Simulation summary

## ZrTiO4 [I-4m2]
r²SCAN results
computed E_gap: 2.59 eV
expt.: ZrTiO4 (alloy, Pbcn): band gap 3.65 eV (diffuse reflectance at room temperature)

## KScHf2O6 [Amm2]
SevenNet-0+D3(BJ) (machine-learned potential) results
cell volume per atom: 13.8 A^3/atom